First-principles data

Crystal, Symmetry, Theory, Result, measured
TlAlF4, I4/mcm, HSE06, calculated least direct gap 5.41 eV, -
Sc4Ra5O11, #139, HSE06, calculated least direct gap 3.02 eV, -
RhZrSb, #216, r2SCAN+rVV10, calculated least direct gap 2.22 eV, -
2H-silver aluminate, -, HSE06, calculated least direct gap 4.08 eV, -
lithium antimonate, #148, r²SCAN, calculated least direct gap 4.00 eV, -
Sr3GeO5, #186, r²SCAN, calculated least direct gap 2.65 eV, -
Sb2Te5O16F8, #14, HSE06+D3, calculated least direct gap 3.38 eV; density 5.72 g/cm³; energy above competing phases 25 meV/atom, -
CuSe2Cl, #14, HSE06, calculated least direct gap 1.64 eV, band gap = 1.45 eV